Computed values

We ran WC on W (tungsten) in Fd-3m, No. 227 ((001) plane strained biaxially by +1.5%) and found that its average DOS within approximately ±0.2 eV of the Fermi level is 1.319 states/eV per atom.

We ran SevenNet-l3i5 (machine-learned potential) on Sn3AgAu3 in Cm, No. 8 ((100) plane strained biaxially by -1%) and found that its strain-induced change in total energy is 0.576 meV/atom and its average in-plane stress (tensile positive) is -0.398 GPa.

When Nb5Te2 in I4/mmm, No. 139 is calculated with MS0, the average DOS within approximately ±0.2 eV of the Fermi level is 0.837 states/eV per atom.

We ran PET-OMat-S (machine-learned potential) on B2 VRu in Pm-3m (started as P4/mmm) and found that its V/N is 13.6 Å^3/atom. Experimentally, VRu (Pm-3m) has a volume of 13.37 Å³/atom (diffraction).